Simulation summary

compound, symmetry, case, functional, remark, result, experiment
Pt₃Pd₂, "P-3m1, no. 164", constrained to the Pt₃Au₂ lattice, LAK, -, average DOS within approximately ±0.2 eV of the Fermi level 1.825 states/eV per atom, -
BaSrCo₂Ga₂Sn₄, "Amm2, no. 38", -, r2SCAN meta-GGA, -, average DOS within approximately ±0.2 eV of the Fermi level 0.622 states/eV per atom, -
GeS₂, "Fdd2, no. 43", under uniaxial strain of -1.6% in the [010] direction, r2SCAN meta-GGA, doubtful: it relaxed to a cell whose proportions differ from the given one's by over 8%, softest optical mode frequency at q = 0 (negative if unstable) 34.98 cm^-1, -
BaCaOsO6, P3, -, RPA@r2SCAN, -, formation energy from the elements -1.99 eV per atom, -
AgGaSSe, "I2₁2₁2₁, no. 24", constrained to the AgInSSe lattice, CAM-B3LYP, -, computed minimum direct energy gap 3.918 eV, "AgGaSSe (alloy, I-42d): band gap = 2.33 eV (nanostructure, UV-vis absorption edge extrapolation)"
Cs₄BaSr₃Bi₄, "I-42m, no. 121", +1.6% (001) biaxial strain, PET-OMat-S (machine-learned potential), without LO-TO splitting, highest optical phonon frequency at Γ 122 cm^-1, -
TiNiCuAl, F-43m, at 12 GPa, DFT-LDA, -, softest optical mode frequency at q = 0 (negative if unstable) 159.8 cm^-1, -
BaPdBi₂O₆, "R3, no. 146", -, r2SCAN meta-GGA, -, mass density 7.617 g/cm3; mean nearest-neighbour distance 2.113 Å; lattice constant a 5.787 Å; lattice constant c 17.09 Å; mean bond length between the Ba site and its 6 nearest neighbours 2.762 Å, -
delta-Pd₂Al₃, -, "(11-20) biaxial strain, ε∥ = +2%, ε⊥ = 0", r2SCAN meta-GGA, -, average DOS within approximately ±0.2 eV of the Fermi level 0.222 states/eV per atom; strain energy per atom 12.55 meV/atom; mean in-plane stress (negative in compression) 6.040 GPa, -
Cu₂SnSTeSe, "P2₁, no. 4", -, r2SCAN meta-GGA, -, lattice constant a 6.989 Å; cell length b 6.703 Å; lattice constant c 7.012 Å; mass density 5.624 g/cm3; mean nearest-neighbour distance 2.392 Å; interaxial angle β in the conventional cell 119.4 degrees, -
SrFeGe, "P4/nmm, no. 129", -, DFT (PBEsol), not the ground state, bulk modulus B0 33 GPa, -
alpha-CaF₂, -, under uniaxial strain of -1% in the [110] direction, HSE06 hybrid DFT, -, computed minimum direct energy gap 9.724 eV, unstrained CaF2 (Fm-3m): smallest direct gap = 12.1 eV (far-UV reflectance)
ScYO3, R-3, -, r2SCAN meta-GGA, -, bulk modulus B0 166 GPa, -
Si₂CN₄, "Aea2, no. 41", -, r2SCAN+D3(BJ)-ATM, without LO-TO splitting, highest optical phonon frequency at Γ 2340 cm^-1, -
AgBiW2O8, I-4, -, DFT (PBEsol), -, formation energy from the elements -1.74 eV per atom, -
YPd, "Cmcm, no. 63", under uniaxial strain of -2.4% in the [010] direction, HSE03, -, average volume per atom 22.3 Å³/atom, -